Crystal & Symmetry & Case & Method & Volume per atom [Å³ per atom] & observed \\
\hline
H4SnP2F2 & C2/m & -2% biaxial strain in the (001) plane & PET-OMAD-S+D3(BJ) (machine-learned potential) & 13.3 & - \\
PtAlSi & F-43m & - & LDA & 15.9 & - \\
TeSe2 & R-3m & - & r2SCAN+D3(BJ) & 27.9 & - \\
zinc-blende SiGe & F-43m & at 6 GPa & WC & 20.1 & - \\
K3P & P63/mmc & +3.6% biaxial strain in the (0001) plane & PET-OMat-S (machine-learned potential) & 38.5 & - \\
MoPt2-type WPt2 & - & - & EAM (force field) & 16.1 & - \\
Hf3TiIr4 & Imm2 & -1.5% biaxial strain in the (100) plane & HSE06 & 16.3 & - \\
PbO & Pnma & -2% biaxial strain in the (100) plane & rVV10 & 19.1 & unstrained PbO (P4/nmm): volume = 19.83 Å³/atom (295 K, diffraction) \\
Ta2VN3 & P-62c & - & r²SCAN & 10.7 & - \\
Y4AlGaSi4 & C2/m & - & r2SCAN+D3(BJ) & 20.1 & - \\
Ta3Pb & Cmcm & - & PBEsol & 18.8 & - \\
SrGa2O4 & C2 & - & MS-B86bl & 15.1 & SrGa2O4 (P21/c): volume = 14.42 Å³/atom (diffraction) \\
Ga4AsP3 & P-43m & - & PBEsol & 20.7 & - \\
Nb4Rh4Sn3Sb & P-43m & -1% biaxial strain in the (111) plane & PET-OMat-S (machine-learned potential) & 19.7 & - \\
InN & F-43m & +1.6% biaxial strain in the (001) plane & r²SCAN & 15.8 & unstrained InN (P63mc): volume = 15.39 Å³/atom (diffraction) \\
Ca2Sn2SiP & P4mm & - & PBEsol & 25.6 & - \\